First-principles data

α-PbF2 (Pnma) | r2SCAN meta-GGA (remark: without LO-TO splitting) | highest Γ-point phonon frequency: 357 1/cm [observed: PbF2 (Fm-3m): highest zone-centre phonon 257 cm⁻¹ (300 K, Raman scattering)]
Ba3Cr2MoO9 (P63/mmc) | r2SCAN+U | ω_max: 756 1/cm | first moment of the normalized phonon density of states: 332 1/cm | Debye temperature θD from the average phonon frequency: 636 K | max. phononic bandgap width: 38 1/cm | vibrational energy at 0 K: 61.7 meV per atom | gravimetric heat capacity at constant volume (298 K): 0.390 J g⁻¹ K⁻¹
orthorhombic indium gallium aluminum antimonide (InGaAlSb3) (Imm2) | r2SCAN+rVV10 and r2SCAN | mean ε∞: 13.20
CaLa2TiO6 (P21/c) | r2SCAN meta-GGA | Ti a-axis RMS displacement at 298 K: 0.066 angstrom | square root of the b-axis mean-square displacement of Ti at 298 K: 0.068 angstrom | u_rms of Ti along c at 298 K: 0.066 angstrom | O a-axis RMS displacement at 298 K: 0.088 angstrom | square root of the b-axis mean-square displacement of O at 298 K: 0.089 angstrom | u_rms of O along c at 298 K: 0.091 angstrom